First-principles data

PBEsol gives MoAl5 (P6322) a cell volume per atom of 15.2 A^3/atom. As measured, it has a volume of 15.43 Å³/atom (diffraction).

LDA predicts that the (001) pyrite palladium diselenide surface (film 6.3 angstroms in thickness) has an electron work function of 5.27 eV. Experiment gives PdSe2 (puckered pentagonal layered, Pbca) a work function of 4.88 eV (film, 20 layers, Kelvin probe force microscopy).

AM05 predicts that a neutral B interstitial in Au2InGa2 (P63/mmc) (30-atom cell) has a N(E) within ~0.4 eV of EF of 0.319 states/eV per atom.

MACE-MPA-0 (machine-learned potential) gives nitrogen-site oxygen (O(N)) (next to 1 Hf, 3 Nb and 2 Ta) in HfTaNb4N6 (Pm) (substituted fraction x = 1/12) a substitution energy of -0.75 eV.

LAK predicts that a neutral vacancy on the cadmium sublattice (V(Cd)) in cubic spinel cadmium indate (28-atom simulation cell) has a total spin magnetic moment of the cell of 2 μB and a maximum local spin moment of 0.440 μB.

PBEsol predicts that silicon-site aluminum (Al(Si)) (5-fold site) in LaIrSi3 (I4mm) (x_Al = 6.67%) has a N(E) within ~0.4 eV of EF of 0.314 states/eV per atom.

vdW-DF-cx predicts that the (010) W3MoSi8 surface (Immm) (film 11.8 angstroms in thickness) (remark: doubtful: it includes the strain energy of another functional's geometry) has a surface energy γ of 2.88 J m⁻².

WC gives the (110) surface of HfZrO4 (I41/a) (3.6 Å film) (remark: doubtful: it includes the strain energy of another functional's geometry) a surface energy γ of 1.06 J m⁻².